First-principles data

crystal & space group & measured & method & result \\
\hline
layered perovskite Sr2RuO4 & I4/mmm & - & PBE+D3 & computed E$_{g}$ 0.0 eV \\
CeRhIn5 & P4/mmm & - & revTPSS & atomic volume 23 Å^3/atom \\
AlB2-type CrB$_{2}$ & - & volume = 7.82 Å³/atom (diffraction) & MACE-MPA-0 (a learned potential that was trained on PBE), at its own relaxed structure and not DFT's & atomic volume 8 Å^3/atom \\
NaH & Fm-3m & a = 4.89 Å (rock salt) & PBE+D3 & lattice parameter a 4.718 angstrom \\